{"formula": "Pb15TiO17", "sg": "Pmm2", "xc": "r2SCAN+rVV10", "mean atomic volume [A^3/atom]": 18.6}
{"formula": "TaVO₄", "sg": "No. 109", "xc": "r2SCAN+rVV10", "mean atomic volume [A^3/atom]": 11.0}
{"formula": "Tm₇Ta₈MnC₁₆", "sg": "No. 2", "case": "treated as non-magnetic", "xc": "DFT-r2SCAN", "mean atomic volume [A^3/atom]": 12.4}
{"formula": "Hg₁₅Cd₁₆NiO₁₆Se₁₆", "sg": "No. 1", "xc": "DFT-r2SCAN", "mean atomic volume [A^3/atom]": 21.3}
{"formula": "L21 YAg₂In", "xc": "r2SCAN+rVV10", "mean atomic volume [A^3/atom]": 20.7, "expt.": "volume = 20.66 Å³/atom (diffraction)"}
{"formula": "Mg5Ta4O15", "sg": "P-3c1", "xc": "DFT-r2SCAN", "mean atomic volume [A^3/atom]": 11.1}
{"formula": "GdCuSi₂", "sg": "No. 63", "xc": "DFT-r2SCAN", "mean atomic volume [A^3/atom]": 17.0}
{"formula": "Sc12Al11SbN24", "sg": "P1", "case": "no spin", "xc": "DFT-HSE06", "mean atomic volume [A^3/atom]": 12.3}
{"formula": "USbTe", "sg": "No. 129", "xc": "r2SCAN+rVV10", "mean atomic volume [A^3/atom]": 28.9, "expt.": "volume = 28.15 Å³/atom (diffraction)"}
{"formula": "CsLaMo2O8", "sg": "C2/c", "xc": "DFT-HSE06", "mean atomic volume [A^3/atom]": 15.0}
{"formula": "CaTa₁₁N₁₂", "sg": "No. 155", "xc": "DFT-r2SCAN", "mean atomic volume [A^3/atom]": 11.0}
{"formula": "Hf3PbC2", "sg": "P63/mmc", "xc": "DFT-r2SCAN", "mean atomic volume [A^3/atom]": 16.1}
{"formula": "BaIr₂Sb₂", "sg": "No. 11", "xc": "DFT-r2SCAN", "mean atomic volume [A^3/atom]": 23.2}
{"formula": "Ca₂Rh₂As", "sg": "No. 43", "xc": "r2SCAN+rVV10", "mean atomic volume [A^3/atom]": 20.4}
{"formula": "Mg₄Nb₂O₉", "sg": "No. 165", "xc": "DFT-HSE06", "mean atomic volume [A^3/atom]": 10.7, "expt.": "volume = 10.79 Å³/atom (diffraction)"}
{"formula": "Ti₂Zn₂In", "sg": "No. 65", "xc": "DFT-r2SCAN", "mean atomic volume [A^3/atom]": 16.5}